formula & symmetry & system & lab value & functional & remark & result \\
\hline
barium lanthanum tantalum oxide (Ba₂LaTaO₆) & Pmm2 & - & - & SevenNet-0 (machine-learned potential) & - & formation enthalpy -3.04 eV/atom \\
rubidium vanadium selenide (Rb₃VSe₄) & I4̄2m & - & - & GGA-PBE & - & me* 1.70 m_e \\
ordered Ge₀.₀₆₂₅Si₀.₉₃₇₅ & Amm2 & (010)-plane biaxial strain: +0.5% & - & r2SCAN meta-GGA & - & hole conductivity effective mass (directional harmonic mean) 0.216 m_e; E_strain 0.677 meV per atom; average in-plane stress (tensile positive) 1.083 GPa \\
θ-CuGa₂ & P4/mmm & - & - & PET-OMat-S (machine-learned potential) & - & lowest Γ-point phonon frequency excluding acoustic modes (imaginary reported as negative) 55.57 cm-1 \\
ordered Sn₀.₂₅Ge₀.₇₅Se & C2/m & - & - & r2SCAN meta-GGA & - & atomic volume 23.5 Å³ per atom \\
Te-I & - & uniaxial ε_[11̄00] = +1.6%, ε⊥ = 0 & - & GGA-PBEsol & - & E_strain 1.192 meV per atom; σ (uniaxial, tension positive) 0.761 GPa \\
Mn2Fe3 & Fmmm & - & - & GGA-PBEsol & - & atomic volume 10.7 Å³ per atom \\
ordered AlSe₀.₅S₀.₅ & P6̄m2 & (0001)-plane biaxial strain: -1.5% & - & r²SCAN+rVV10 & - & atomic volume 22.8 Å³ per atom \\
scandium gallium oxide (Sc₃GaO₆) & R3 & - & - & GGA-PBEsol & - & atomic volume 11.1 Å³ per atom \\
face-centered cubic Co & - & - & C12 = 160 GPa (298 K), C44 = 92 GPa (298 K), Poisson's ratio = 0.337 (β (fcc), 298 K); Co (P63/mmc): transverse speed of sound = 3000 m/s, or 3 km/s; Co (cubic close-packed (fcc), nanocrystalline, Fm-3m): ordered moment = 1.8 μB (film, 21.6 nm, for Co, 300 K, SQUID magnetometry); Co (hcp, P63/mmc): longitudinal speed of sound = 5730 m/s (293 K) & r2SCAN meta-GGA & - & elastic modulus C12 170.6 GPa; elastic modulus C44 165.1 GPa; largest single-site spin moment (m_max) 1.971 μB; Hill-averaged Poisson ratio 0.280; vL (polycrystal) 6.232 km/s; vt (polycrystal) 3.443 km/s \\
Ga₅C₃N & P6₃mc & - & - & GGA-PBE & doubtful: it includes the strain energy of another functional's geometry & formation enthalpy 0.35 eV/atom \\
Cu4SnN4 & P-43m & - & - & r2SCAN meta-GGA & - & atomic volume 11.9 Å³ per atom \\
Ba2TaSnO6 & P4/mmm & - & - & GGA-PBEsol & doubtful & near-Fermi-level density of states (DOS, window half-width ≈ 0.2 eV) 0.105 states/eV per atom \\
tantalum tungsten selenide (TaW₃Se₈) & Pmm2 & (010)-plane biaxial strain: -1.5% & - & PBE+D3(BJ) & doubtful & near-Fermi-level density of states (DOS, window half-width ≈ 0.4 eV) 0.271 states/eV per atom \\
indium hafnium zirconium silicide (In₂HfZrSi₂) & P3̄m1 & - & - & SevenNet-l3i5 (machine-learned potential) & - & atomic volume 20.2 Å³ per atom \\
Ga2AlPAs2 & C2 & +0.75% biaxial strain in the (001) plane & - & GGA-PBEsol & - & me* 0.08 m_e \\